Simulation summary

- C40 VSi$_{2}$ [P6$_{2}$22]: LDA density of states within about 0.2 eV of the Fermi level 0.571 states/eV per atom, shear modulus (Hill average) 164.5 GPa, Young's modulus (Hill average) 384.4 GPa, elastic constant C11 407.6 GPa, elastic constant C12 63.27 GPa, elastic constant C13 81.63 GPa; vs measured: shear modulus = 147.9 GPa (single crystal, Hill average of measured single-crystal elastic constants), Young's modulus = 331 GPa, C11 = 357.8 GPa (experimental value quoted from Chu et al. 1996), C12 = 50.6 GPa (experimental value quoted from Chu et al. 1996), C13 = 68.1 GPa (experimental value quoted from Chu et al. 1996)
- beta-RuTa: GGA-PBEsol density of states within about 0.2 eV of the Fermi level 1.493 states/eV per atom, mean Fermi velocity 3.483 10⁵ m/s
- tetragonal NiPb$_{3}$P$_{4}$ [I$\bar{4}$2m], 4 GPa: GGA-PBE density of states within about 0.2 eV of the Fermi level 0.230 states/eV per atom
- tetragonal Pd$_{4}$Se [P$\bar{4}$2$_{1}$c], biaxially strained by +1% in the (001) plane: LDA (VWN) density of states within about 0.2 eV of the Fermi level 0.487 states/eV per atom
- monoclinic Ti$_{2}$WMoSi$_{4}$ [Pm]: SCAN density of states within about 0.2 eV of the Fermi level 0.464 states/eV per atom
- rock-salt LaTe: r²SCAN density of states within about 0.2 eV of the Fermi level 0.685 states/eV per atom, mean Fermi velocity 6.584 10⁵ m/s, shear modulus (Hill average) 23.34 GPa, Young's modulus (Hill average) 61.90 GPa, elastic constant C11 146.4 GPa, elastic constant C12 15.90 GPa
- AlB3N3Sb [P3m1]: LDA density of states within about 0.2 eV of the Fermi level 0.110 states/eV per atom
- trigonal CoIrNiSi$_{6}$ [P3m1]: revTPSS density of states within about 0.2 eV of the Fermi level 0.240 states/eV per atom
- cubic Mg$_{3}$CuO$_{4}$ [Pm$\bar{3}$m], biaxially strained by +1% in the (001) plane: LDA density of states within about 0.2 eV of the Fermi level 0.172 states/eV per atom
- cubic LiAg$_{7}$ [Fm$\bar{3}$m], uniaxial [110] strain of -0.8%: RPBE density of states within about 0.2 eV of the Fermi level 0.272 states/eV per atom
- RuNiCu [I4mm], +1.5% uniaxial strain along [100], other dimensions held: GGA-PBE density of states within about 0.2 eV of the Fermi level 1.301 states/eV per atom, mean Fermi velocity 2.693 10⁵ m/s, energy relative to the unstrained cell 2.525 meV/atom, uniaxial stress, positive in tension 4.302 GPa
- rhombohedral HfZr$_{3}$N$_{4}$ [R$\bar{3}$m], uniaxial [0001] strain of -0.75%: GGA-PBEsol density of states within about 0.2 eV of the Fermi level 0.298 states/eV per atom, uniaxial stress, positive in tension -2.558 GPa